DFT results

With PBEsol, we obtain for NaMnSb (P4/nmm) a largest spin moment on one atom of 3.896 μB. In experiments on it, the ordered moment is 4.08 μB (powder, for Mn, 24 K, neutron diffraction).